Computed values

formula  space group  system  measured  theory  remark  result
HgMgS2  P4/mmm  -  -  PET-OMAD-S (machine-learned potential)  without LO-TO splitting  highest-frequency Γ mode without LO–TO splitting 278 1/cm
MgCo2O3  No. 156  -  -  rigid-ion Morse (force field)  not the ground state  bulk modulus B_0 119 GPa
HZO  No. 115  uniaxial [001] strain of +2.4%  -  DFT (LDA)  -  theoretical band-gap energy 4.25 eV
Zr2Ti2VN5  No. 160  -  -  PET-OMat-S (machine-learned potential)  -  heat of formation -1.59 eV per atom
Cd4HgZnS6  No. 8  under 4 GPa  -  revPBE+D3(BJ)  -  theoretical band-gap energy 1.30 eV
PdCuSn2  No. 58  lattice fixed to that of AuCuSn2  -  DFT-PBEsol  -  mean density of states in a window of roughly ±0.2 eV centred on E_F 0.440 states/eV per atom
Mn6InGaC2  No. 123  -  -  MACE-MPA-0 (machine-learned potential)  -  lowest zone-center optical phonon frequency (negative if imaginary) 105.8 1/cm
CuZn4As3  No. 187  -  -  rSCAN  -  mean density of states in a window of roughly ±0.2 eV centred on E_F 0.245 states/eV per atom
Pb3SiS  No. 156  under 2 GPa  -  DFT-r2SCAN  -  V/N 27.8 Å³/atom
Mo2S3Te  -  free-standing 2D crystal  -  GLLB-SC  -  m_e* 0.47 m_e
wurtzite cadmium sulphide  -  -  C33 = 94.8 GPa (wurtzite), C44 = 14.7 GPa (hexagonal, single crystal, 293 K, ultrasonic), Poisson's ratio = 0.38, longitudinal speed of sound = 4.25 km/s (single crystal, low temperature, resonant Brillouin scattering), transverse speed of sound = 1800 m/s, or 1.8 km/s (hexagonal, point group 6mm, single crystal, shear mode), Debye temperature = 215 K (from elastic constants, low-temperature limit, T = 0)  DFT (LDA)  -  elastic constant C33 114.2 GPa; elastic constant C44 14.83 GPa; ν (Hill average) 0.394; polycrystalline P-wave velocity 4.417 km/s; speed of sound (shear waves, polycrystal) 1.849 km/s; Debye temperature Θ_D from the average sound velocity 216.8 K
Hf2TiVO8  No. 12  -  -  PET-OMat-S (machine-learned potential)  -  G_H 102.3 GPa; isotropic Young's modulus in the Voigt–Reuss–Hill (VRH) scheme 264.4 GPa; ν (Hill average) 0.292; polycrystalline P-wave velocity 7.082 km/s; speed of sound (shear waves, polycrystal) 3.838 km/s; Debye temperature Θ_D from the average sound velocity 562.8 K
Ni2GeSi  P21/m  -  -  DFT-PBEsol  -  V/N 12.5 Å³/atom
CuAuO2  R-3m  on the lattice of CuInO2  -  RPBE  -  mean density of states in a window of roughly ±0.2 eV centred on E_F 0.730 states/eV per atom; mean magnitude of the group velocity on the Fermi surface 2.220 10⁵ m/s
SrZrO3  Imma  -  SrZrO3 (Pnma): density = 5.45 g/cm³  DFT-r2SCAN  -  crystallographic density D_x 4.853 g/cm^3; mean nearest-neighbour distance 2.181 Å; a-axis length 5.545 Å; lattice parameter b 10.66 Å; cell length c 5.250 Å; average of the 4 shortest interatomic distances from the Sr site 2.354 Å
t-zirconium dioxide  -  under 2 GPa  -  MACE-MPA-0+D3(BJ) (machine-learned potential)  -  lowest zone-center optical phonon frequency (negative if imaginary) 69.01 1/cm
Sr2ZrPbO6  No. 123  lattice fixed to that of Sr2TiPbO6  -  DFT-PBE  -  mean nearest-neighbour distance 2.217 Å; average of the 6 shortest interatomic distances from the Zr site 2.048 Å
InGa2PAs2  No. 156  uniaxial [11-20] strain of +3%  -  DFT-PBE  -  average transverse strain -0.716 %
spinel LiTi2O4  Fd-3m  -  volume = 10.55 Å³/atom (diffraction)  DFT-PBEsol  -  V/N 10.4 Å³/atom
Sc2AgGeN4  No. 187  +2.25% shear deformation between [0001] and [11-20]  -  DFT-PBE  doubtful  mean density of states in a window of roughly ±0.2 eV centred on E_F 0.218 states/eV per atom
GaAl2Sb3  No. 119  uniaxial [001] strain of +0.5%  -  DFT-r2SCAN  -  theoretical min. direct gap 1.083 eV
MgSn5O6  No. 99  -1.5% biaxial strain parallel to (001)  -  r2SCAN+D3(BJ)  -  strain perpendicular to the (001) plane 1.394 %
GeSb2S4  -  free-standing 2D crystal, lattice fixed to that of GeSb2Se4  -  PBE+D2  doubtful  vacuum work function 5.29 eV
BeMg3Hg3S7  No. 160  +1% biaxial strain parallel to (0001)  -  PET-OMAD-S (machine-learned potential)  -  V/N 22.7 Å³/atom
HfVMn  No. 74  uniaxially strained by +2% along [001], zero transverse strain  -  PET-OMat-S (machine-learned potential)  -  strain-induced change in total energy 4.230 meV per atom; σ (uniaxial, tension positive) 4.497 GPa
KCdFeF6  Imma  -  -  DFT-r2SCAN  -  magnetization M 0.00 μB per atom
LaLuO3  P3m1  -  -  DFT-PBE  -  V/N 14.6 Å³/atom
Ta6NbC7  No. 71  -2% biaxial strain parallel to (010)  -  DFT-r2SCAN  -  mean density of states in a window of roughly ±0.4 eV centred on E_F 0.294 states/eV per atom; mean biaxial stress (tension positive) -19.47 GPa
SnZnO2  No. 129  -  -  MACE-MPA-0 (machine-learned potential)  doubtful: it includes the strain energy of another functional's geometry  heat of formation -1.30 eV per atom
h-boron nitride  No. 194  uniaxial [1-100] strain of +1%  unstrained BN (P63/mmc): volume = 9.04 Å³/atom (diffraction)  DFT (LDA)  -  V/N 8.6 Å³/atom
Ti2TaNbSe8  No. 12  -  -  DFT (LDA)  doubtful  mean density of states in a window of roughly ±0.4 eV centred on E_F 0.543 states/eV per atom
LiBiV4O12  No. 2  under 2.5 GPa  -  LDA+U  doubtful  m_e* 2.10 m_e